Calculated properties

Sn2Cu5S7 [C2] by WC → average volume per atom 19.4 Å3/atom [experimental value: volume 19.59 Å³/atom (293 K, diffraction)]
S₃Se₃V₂Zn₂ [Pm, #6] by hybrid DFT (HSE06) → computed Eg 0.00 eV
WZ indium monoarsenide, biaxially strained by +0.8% in the (101̄0) plane by SCAN+rVV10 → E_strained − E_unstrained 0.716 meV per atom, avg. in-plane stress (+ = tension) 0.794 GPa
Br₂HK [I4/mcm, #140] by MACE-MPA-0 (machine-learned potential) → bulk modulus K 12 GPa